Simulation summary

C16H13NO2S (#9) was studied in r2SCAN+rVV10, where its volume equals 10 A^3/atom.
Hf2FeIr (#123) was studied in r2SCAN, where its volume equals 17 A^3/atom.
La2Co2Si (#166) was studied in r2SCAN+rVV10, where its volume equals 22 A^3/atom.
Hf12TiAl3 (#123) was studied in r2SCAN, where its volume equals 20 A^3/atom.
Within r2SCAN, BaMg2(BO3)2 (P-1) is found to have a volume of 14 A^3/atom.
Na5Cm4Si4O16F (#82) was studied in r2SCAN, where its volume equals 13 A^3/atom.
Within r2SCAN+rVV10, Nb(PF6)F4 (#2) is found to have a volume of 13 A^3/atom.
Within r2SCAN, Sc2FeCo3 (#194) is found to have a volume of 14 A^3/atom.
Experiment gives MnTa2O6 (Pbcn) a volume of 11.71 Å³/atom (diffraction). manganotantalite (MnTa2O6) was studied in r2SCAN+U, where its volume equals 12 A^3/atom.
As measured, ZnMn2O4 (I41/amd) has a volume of 10.80 Å³/atom (diffraction). Within r2SCAN+U, ZnMn2O4 (I41/amd) is found to have a volume of 11 A^3/atom.
TlBi5S8 (#8) was studied in r2SCAN+rVV10, where its volume equals 29 A^3/atom.
LaMg2Au4Zn (#166) was studied in r2SCAN, where its volume equals 20 A^3/atom.
Within r2SCAN, Sc2CoRh (#123) is found to have a volume of 16 A^3/atom.
Within r2SCAN+U, Li4GdUO6 (#5) is found to have a volume of 12 A^3/atom.
Within r2SCAN, Ag5ZnAl (#63) is found to have a volume of 17 A^3/atom.
AcCrO4Cl (#12) was studied in r2SCAN, where its volume equals 19 A^3/atom.
MgMn4O8 (#7) was studied in r2SCAN+U, where its volume equals 11 A^3/atom.
Na3H2I (#71) was studied in r2SCAN, where its volume equals 20 A^3/atom.
Measurements on C20H6F8N6O6 (P-1) find a volume of 11.23 Å³/atom (173 K, diffraction). Within r2SCAN+rVV10, C20H6F8N6O6 (#2) is found to have a volume of 11 A^3/atom.
Sr8AgZn2 (#12) was studied in r2SCAN, where its volume equals 40 A^3/atom.
Within r2SCAN, K2CrTe3O12 (#12) is found to have a volume of 14 A^3/atom.
KNa2LaBr6 (#146) was studied in r2SCAN+rVV10, where its volume equals 34 A^3/atom.
Within r2SCAN+rVV10, Sr2InSbS5 (#36) is found to have a volume of 25 A^3/atom.
Within r2SCAN, Mg3Pd12Sn (#123) is found to have a volume of 15 A^3/atom.